Hf4Mn2In5 (space group P2/m) by r²SCAN → computed band gap with SOC 0.00 eV
tetragonal BaAu$_{4}$Sb$_{4}$ (space group P4$_{2}$/n) by r2SCAN+rVV10 → computed band gap with SOC 0.00 eV
Bi6AsO12 (space group R-3) by r²SCAN → computed band gap with SOC 0.00 eV
K4Y3BiSe8 (space group R-3m) by r2SCAN+rVV10 → computed band gap with SOC 2.23 eV
monoclinic BaPd$_{2}$BiSb (space group P2$_{1}$/m) by r2SCAN+rVV10 → computed band gap with SOC 0.00 eV
orthorhombic V$_{3}$W$_{2}$Cr (space group Cmmm) by r²SCAN → computed band gap with SOC 0.00 eV
rhombohedral Pu$_{2}$PCl$_{2}$ (space group R-3m) by r2SCAN+rVV10 → computed band gap with SOC 0.00 eV
hexagonal iridium (space group P6$_{3}$/mmc) by r²SCAN → computed band gap with SOC 0.00 eV; vs measured: Ir (Fm-3m): band gap 0 eV (a metal, no gap)